{"formula": "Ag3P11", "sg": "Cm", "case": "-1% biaxial strain in the (100) plane", "xc": "GGA-PBEsol", "V/N [Å3/atom]": 19.6, "expt.": "unstrained Ag3P11 (Cm): volume 20.31 Å³/atom (diffraction)"}
{"formula": "LaInOSe2", "sg": "Aem2", "xc": "DSH", "theoretical band-gap energy [eV]": 1.86}
{"formula": "PbHgSnS3", "sg": "P3m1", "xc": "GGA-PBEsol", "theoretical band-gap energy [eV]": 0.00}
{"formula": "AgNi2IO6", "sg": "R3", "xc": "r²SCAN", "remark": "not the ground state", "V/N [Å3/atom]": 11.5}
{"formula": "Hg2BeTe3", "sg": "I4/mmm", "xc": "MACE-MPA-0 (machine-learned potential)", "E_f [eV per atom]": 0.09}
{"formula": "LiGaSnSe4", "sg": "I-4", "xc": "r²SCAN", "hole eff. mass (directional harmonic avg.) [mₑ]": 0.482}
{"formula": "w-AlN", "case": "+4.5% shear strain between [1-100] and [11-20]", "xc": "DFT-LDA", "theoretical band-gap energy [eV]": 4.26, "expt.": "unstrained AlN (P63mc): band gap 6.28 eV"}
{"formula": "MnRh2Ga", "sg": "I4/mmm", "case": "on the lattice of VRh2Ga", "xc": "TPSS", "net spin moment [Bohr magnetons per atom]": 0.85}